Computed values

Mg3Cu6Al2Ga (C2/m) | PET-OMAD-S (machine-learned potential) | B_0: 91 GPa
stannite-type Cu2CdGeTe4, uniaxial [001] strain of +1.6%, laterally clamped | r2SCAN | lowest ω_opt(Γ) (< 0 if imaginary): 45.79 cm-1
V3Pb (Cmcm) | r2SCAN (remark: without LO-TO splitting) | highest-frequency Γ mode without LO–TO splitting: 285 cm-1
EuCoGe3 (I4mm) | r2SCAN | mean density of states in a window of roughly ±0.2 eV centred on E_F: 0.710 states/eV per atom | spin polarization around the Fermi energy: 53.50 % | highest spin moment of any atom: 6.747 μ_B
gamma''-NbNi3, +2% [001] uniaxial strain | r2SCAN | atomic volume: 12.1 Å3/atom [experiment: unstrained NbNi3 (I4/mmm): volume = 12.14 Å³/atom (diffraction)]
BaNiZnF6 (P312) | r²SCAN+rVV10 | net magnetic moment μ: 0.22 μB/atom
IrPdSi2 (Pmn21) | PBEsol | bulk resistivity at room temperature: 52.8 μΩ·cm
BaSrCl4 (R-3m) | r²SCAN+D3(BJ)-ATM | atomic volume: 30.3 Å3/atom
PbAg2Se2 (P-3m1) | PBEsol | atomic volume: 23.6 Å3/atom
BeHg4S5 (I-4) | MS1 | atomic volume: 23.2 Å3/atom
alpha-TeO2 (P41212), -1.2% uniaxial strain along [100] | r²SCAN+rVV10 | calculated lowest direct band-gap energy E_dir: 3.518 eV [experiment: unstrained TeO2 (alpha-TeO2 (paratellurite), P41212): smallest direct gap = 3.79 eV (powder, diffuse reflectance spectroscopy)]
Mg2ZnCdHf2O8 (Imm2), in the Mg2ZnCdPt2O8 lattice | SevenNet-l3i5 (machine-learned potential) (remark: without LO-TO splitting) | highest-frequency Γ mode without LO–TO splitting: 690 cm-1
CsNa2F3 (Immm) | AK13 | calculated VBM–CBM gap: 8.97 eV
BaNi2Ge2O7 (I4/mmm) | r²SCAN+rVV10 (remark: not the ground state) | highest spin moment of any atom: 1.673 μ_B
YAuS2 (P2/m) | vdW-DF-cx (remark: doubtful: it includes the strain energy of another functional's geometry) | E_f: -1.31 eV atom⁻¹
Mg2Ir2P (P4/mbm) | PBEsol | mean density of states in a window of roughly ±0.2 eV centred on E_F: 0.546 states/eV per atom
Cd6Se3Te2S (P31m) | LDA | transverse acoustic velocity v_T in polycrystalline form: 1.662 km/s | Debye temperature from elastic wave velocities: 181.8 K
Co3PtGeSi3 (R3) | PET-OMat-S (machine-learned potential) | atomic volume: 12.2 Å3/atom
LiHfPtTl (F-43m) | r2SCAN | hole effective mass (harmonic mean over directions): 0.459 m0
AlLaSn (P4/nmm) | MACE-MPA-0 (machine-learned potential) | atomic volume: 26.9 Å3/atom
TiPt2S3Se3 (Cm), ε_biax = -1.5% in the (001) plane | GAM | calculated lowest direct band-gap energy E_dir: 0.465 eV
RuRhCdSn (F-43m) | SOGGA11 | E_f: -0.12 eV atom⁻¹
ScCuIn (P63/mmc) | AM05 | E_f: -0.35 eV atom⁻¹
Nb3Si2 (P4/mbm) | PBEsol | atomic volume: 15.6 Å3/atom